DFT results

When the (001) tetragonal ZnCa4O5 surface (#79) is calculated with r²SCAN, the surface energy is 0.77 J/m2.
We ran r²SCAN+rVV10 on the (100) tetragonal BeZnTe2 surface (#115) and found that its surface energy is 0.50 J/m2.
We ran PBEsol+DMFT at 600 K on orthorhombic MoYO3 (#62) and found that its share of one kind of magnetic ion in the states at the poorer edge of the gap by DMFT is 74 %.
When cubic antiperovskite Ca3SbN is calculated with the RPA on the volume (on r²SCAN's orbitals), the volume by the RPA is 22.73 Å³ per atom. As measured, Ca3SbN (Pm-3m) has a volume of 22.87 Å³/atom (diffraction).
We ran r²SCAN on hexagonal ZnBaGe (#194) and found that its density is 5.52 g/cm³, its energy above competing phases is -52 meV/atom, its cohesive energy is 3.06 eV/atom and its states at Fermi level is 0.17 per eV per atom.
When the (021) surface of Ni7Ge4 (Imm2) (no spin) is calculated with r²SCAN, the surface energy is 1.60 J/m2.
When the (0001) hexagonal Ni3Si surface (#194) (non-spin-polarized) is calculated with r²SCAN, the surface energy is 2.00 J/m2.
We ran r²SCAN on Y6Sb5Te (C2/m) and found that its energy of formation is -1.46 eV/atom.
When monoclinic VAl2O5 (#15) is calculated with r²SCAN+U, the shear modulus is 74 GPa and the Young's modulus is 185 GPa.
We ran r²SCAN on the (013) orthorhombic Sn4Mn4La3 surface (#71) and found that its surface energy is 1.04 J/m2.
When tetragonal SnBeSb2 (#122) is calculated with HSEsol, the volume is 27.2 Å³/atom.
We ran PBEsol+DMFT at 600 K with a fixed double counting, paramagnetic on orthorhombic CoNd3Ge2 (#62) (remark: 4f levels left out; 4f moments left out) and found that its paramagnet's gap by DMFT is 0.0 eV, its mass enhancement by DMFT is 1.14, its electronic heat capacity coefficient γ by DMFT, per formula unit is 11.6 mJ/(mol K²), its instantaneous local moment by DMFT is 1.484 μB and its lasting local moment by DMFT is 0.23 μB.
When tetragonal Ti2Ba3O7 (#139) is calculated with r²SCAN, the calculated band gap is 2.30 eV.
When the (103) tetragonal Ni2Mg2H5 surface (#123) (non-spin-polarized) is calculated with GGA-PBEsol, the surface energy is 0.90 J/m2.
We ran r²SCAN on the (112) tetragonal Co2B surface (#140) and found that its surface energy is 2.77 J/m2.
When monoclinic Nb2YO5N (#14) is calculated with r²SCAN, the net moment is 0.00 μB/atom.